Computed values

At the PBEsol level, ordered Hf₀.₅Zr₀.₅O₂ in P2₁/m (-1% uniaxial deformation along [100]) shows a strain-induced change in total energy of 1.203 meV atom⁻¹ and a σ_uniaxial (tensile > 0) of -3.297 GPa. At the LDA level, Ge2BiSbTe5 in R3m (-0.8% biaxial strain in the (0001) plane) shows a strain-induced change in total energy of 1.045 meV atom⁻¹ and an average in-plane stress (tensile positive) of -0.715 GPa. At the MACE-MPA-0 (machine-learned potential) level, Li₄Rh₂CdPb in R3m shows a shear modulus (VRH average) of 19.36 GPa, a Hill Young's modulus EH of 52.55 GPa, an elastic constant C11 of 106.2 GPa, an elastic constant C12 of 45.39 GPa, an elastic constant C13 of 33.03 GPa and an elastic constant C33 of 117.5 GPa. According to PBE, Na₂Si₂O₅ in P4/mmm (remark: doubtful: the cell is unstable against strain in DFT) has an elastic constant C11 of 197.7 GPa, an elastic constant C12 of 333.7 GPa, an elastic constant C13 of 39.82 GPa, an elastic constant C33 of 173.5 GPa and an elastic constant C44 of 54.23 GPa. At the PBEsol level, a 2D sheet of InS shows a VBM depth below vacuum of 6.42 eV. At the LDA level, CoAl₂ in P-3m1 (without spin polarization) shows a calculated bandgap energy of 0.00 eV. At the PBE level, cubic WO₃ (-1% equibiaxial strain in (001)) (remark: doubtful) shows a harmonic mean of the directional hole effective masses of 1.731 m_e. According to PBEsol, KLaTiO₄ in P4/nmm has a calculated bandgap energy of 2.40 eV. As measured, it has a band gap of 4.09 eV (powder).